formula & symmetry & theory & remark & result & measured \\
\hline
BiSc6S4 & Cmcm, No. 63 & r2SCAN & - & enthalpy of formation -1.71 eV/atom & - \\
CaFe6Ga6 & Immm & r2SCAN+DMFT at 600 K with a fixed double counting & - & relative DMFT spectral weight of the magnetic ions at the poorer gap edge (taken as 0 for no gap or a gap set by a wide band) 0.00 % & - \\
Ti5MoN6 & C2/m, No. 12 & r2SCAN & - & theoretical density 6.07 g/cm3; energy relative to the most stable decomposition products 34 meV atom⁻¹; cohesion energy 6.49 eV/atom; DOS at E_F 0.44 per eV per atom & - \\
Hf2MoO6 & P-1, No. 2 & r2SCAN+U & the magnetic order is undecided & magnetic moment 0.22 μ_B/atom & - \\
CdSbP & C2, No. 5 & G0W0 with spin-orbit coupling & - & calculated band gap 0.71 eV & - \\
Mg2Si & Fm-3m, No. 225 & LAK & - & volume 21.0 A^3/atom & volume 21.34 Å³/atom (diffraction) \\
La5V2O12 & C2 & r2SCAN+U & - & theoretical density 5.73 g/cm3; energy relative to the most stable decomposition products 26 meV atom⁻¹ & - \\
tetragonal Na3PS4 & - & r2SCAN+rVV10 & - & theoretical density 2.28 g/cm3; cohesion energy 3.47 eV/atom & Na3PS4 (cubic, I-43m): density 2.2 g/cm³ (approximate value) \\
SnV2O6(0001) & P-31m, No. 162 & r2SCAN & - & surface energy 0.60 J m-2 & - \\
Sn5Se6(1 3 1) & C2/m, No. 12 & r2SCAN+rVV10 & - & WF 4.70 eV & - \\
Ba2MgC6O6N6 & R-3, No. 148 & HSE06 & - & calculated band gap 5.69 eV & - \\
Pd3Ge & I4/mcm, No. 140 & r2SCAN & - & G 48 GPa; Young's modulus E 130 GPa & - \\
ScAl2CON & R-3m, No. 166 & AFQMC on the volume (with the RPA's size correction) & - & AFQMC bulk modulus 188.4 GPa; equilibrium volume V_0 from auxiliary-field QMC 11.18 A^3/atom; volume correction ΔV/V from AFQMC 0.5 % & - \\
eitelite Na2Mg(CO3)2 & - & HSE06 & - & calculated lowest direct bandgap 6.68 eV & - \\
Sr3MgO4 & Amm2, No. 38 & r2SCAN & - & theoretical density 4.51 g/cm3; energy relative to the most stable decomposition products 183 meV atom⁻¹; cohesion energy 5.10 eV/atom & - \\
CaLa2S4(2 1 1) & I-42d, No. 122 & r2SCAN & - & surface energy 0.73 J m-2 & - \\